Formula & Space group & System & measured & Method & Volume [Å³/atom] \\
\hline
tetragonal ordered HgS0.75Te0.25 & I-42m & -1.2% isotropic strain within the (001) plane & - & PET-MAD-S 1.6 (machine-learned potential) & 28 \\
orthorhombic ordered Hg0.4Zn0.6Se0.2Te0.8 & Imm2 & -3% isotropic strain within the (001) plane & - & DFT (LDA) & 28 \\
cubic CaMgO8Pt6 & Pm-3 & +1% isotropic strain within the (110) plane & - & MACE-MPA-0 (machine-learned potential) & 12 \\
monoclinic B4C4CuLi3 & P2/m & under uniaxial strain of -1.5% in the [001] direction & - & DFT-PBE & 8 \\
trigonal F6K2Pt & P-3m1 & - & volume 14.81 Å³/atom (diffraction) & DFT-PBEsol & 15 \\
tetragonal Bi6GaIn5 & P-4m2 & +0.75% isotropic strain within the (100) plane & - & DFT-PBEsol & 29 \\
cubic ordered Al0.75In0.25N & Pm-3m & - & - & PET-OMAD-S (machine-learned potential) & 10 \\
ZrTa2C3 & P-3m1 & +1.6% uniaxial strain along [0001] & - & r²SCAN+SOC & 12 \\
orthorhombic HLiS & Pmc21 & under uniaxial strain of -2% in the [010] direction & unstrained HLiS (Pmc21): volume 15.81 Å³/atom (diffraction) & MACE-MPA-0 (machine-learned potential) & 16 \\
orthorhombic AsGa4N3 & Amm2 & under 1.5 GPa & - & GFN1-xTB (tight binding) & 15 \\
monoclinic ordered W0.5Mo0.5 & P2/m & - & - & DFT-PBEsol & 16 \\
orthorhombic ordered Sn0.5Si0.25Ge0.25O2 & Imm2 & - & - & DFT-PBEsol & 10 \\